Computed values

Task: estimate the PBEsol+DMFT result for the (0001) AlCo2Fe2 surface (R-3m, rhombohedral) (film thickness 12.3 Å).
Answer: largest local d moment surviving at long times in the paramagnet 2.676 Bohr magnetons and highest instantaneous on-site magnetic moment of the d electrons 2.832 Bohr magnetons

Task: estimate the r2SCAN result for a neutral V_Sn center in Sn2GaFe3 (P6/mmm, hexagonal) (36-atom supercell).
Answer: total spin magnetic moment of the cell 0.000 Bohr magnetons and largest local spin magnetic moment μ_spin 2.531 Bohr magnetons

Q: What does r2SCAN+SOC give for the (0 0 1) PbLa surface (I41/amd, tetragonal) (film thickness 5.5 Å)?
A: The N(E) within ~0.2 eV of EF is 1.051 states/eV per atom.

Task: estimate the r2SCAN+rVV10 result for a Se_P center (4-fold site) in Mn4YBaP4 (P4/mmm, tetragonal) (1 out of 16).
Answer: N(E) within ~0.4 eV of EF 0.454 states/eV per atom, spin polarization ratio near the Fermi energy 10.30 %, total spin magnetic moment of the cell 34.73 Bohr magnetons and largest local spin magnetic moment μ_spin 2.527 Bohr magnetons

Task: estimate the r2SCAN result for Ga substituting for Sn in SnGe3Se3Te (R3m) (1 in 4).
Answer: ΔE_sub 0.13 eV

Q: What does PBEsol give for the (1 1 0) Ga2AgPt3 surface (P4/mmm, tetragonal) (film thickness 4.0 Å)?
A: The surface energy γ is 1.38 J/m^2.

Q: What does GFN1-xTB (tight binding) give for a neutral V_S center in ordered MoS0.5Se1.5 (P3m1, trigonal) (24-atom supercell) (remark: doubtful: it relaxed to a cell whose proportions differ from the given one's by over 8%)?
A: The computed maximum gap around the Fermi energy is 0.392 eV and the computed electronic gap between occupied and empty levels is 0.392 eV.

Q: What does HSE06 give for a neutral V_K center in Cu3K2RbAs2 (R-3m, rhombohedral) (32-atom supercell)?
A: The computed maximum gap around the Fermi energy is 1.602 eV and the computed electronic gap between occupied and empty levels is 0.000 eV.

Task: estimate the r2SCAN result for a neutral O_i center in VTi9Si6 (P312, trigonal) (32-atom supercell).
Answer: N(E) within ~0.4 eV of EF 0.591 states/eV per atom

Task: estimate the r2SCAN result for the (11-20) Sn2InAu surface (R3m, rhombohedral) (film thickness 4.3 Å).
Answer: surface energy γ 0.55 J/m^2

Task: estimate the PBEsol result for the (110) surface of Ru4RhPt3 (P4mm) (3.8 Å film).
Answer: E_vac − EF 5.42 eV

Task: estimate the r2SCAN result for RuPtNi2Al2 (P4mm).
Answer: volume per atom 12.6 Å³ per atom

When Sb2Te3 (alpha, rhombohedral, R-3m) is measured, the bulk modulus is 36.1 GPa (powder, equation of state from earlier experiments).
Task: estimate the PET-OMat-S+D3(BJ) (machine-learned potential) result for Sb2Te3 (C2/m, monoclinic).
Answer: K0 25 GPa

Q: What does r2SCAN+D3(BJ) give for the (11-20) Bi2ZnO6 surface (P-31m, trigonal) (film thickness 10.9 Å)?
A: The surface energy γ is 1.19 J/m^2.

Q: What does WC give for a (101) film of Ag2In (about 8 Å thick ({610} on the underlying cubic axes), with Sn for the outermost In)?
A: The E_vac − EF is 4.29 eV.

Task: estimate the HSE06 result for Pd9Zr2Ca (P4/mmm, tetragonal).
Answer: N(E) within ~0.4 eV of EF 0.218 states/eV per atom